Calculated properties

We ran PET-OMAD-S (machine-learned potential) on scandium indium gallium nitride (Sc3InGa2N6) (#156) and found that its cell volume per atom is 13.4 Å^3/atom.

Experiment gives TiN (Fm-3m) a volume of 9.51 Å³/atom (diffraction). When rock-salt TiN is calculated with LAK, the cell volume per atom is 9.8 Å^3/atom.

In the lab, NaF (Fm-3m) shows a volume of 12.49 Å³/atom (341 K, diffraction). When rock-salt NaF (#225) is calculated with PET-OMAD-S (machine-learned potential), the cell volume per atom is 12.5 Å^3/atom.

We ran GGA-PBEsol on Mn2AlTaO6 (Fm-3m) (remark: not the ground state) and found that its cell volume per atom is 10.9 Å^3/atom.

In experiments on MoN (P63mc), the volume is 10.01 Å³/atom (diffraction). We ran GGA-PBEsol on delta2-MoN and found that its cell volume per atom is 9.8 Å^3/atom.

When scandium indium nitride (Sc3In2N5) (#139) (biaxially strained by -1% in the (001) plane) is calculated with GGA-PBEsol, the cell volume per atom is 11.6 Å^3/atom.

We ran GGA-PBEsol on CuGaAl intermetallic (#47) and found that its cell volume per atom is 16.0 Å^3/atom.

When titanium niobium chromium nitride (Ti3Nb2Cr3N8) (#6) (biaxially strained by +3.6% in the (010) plane) is calculated with SevenNet-0 (machine-learned potential), the cell volume per atom is 10.1 Å^3/atom.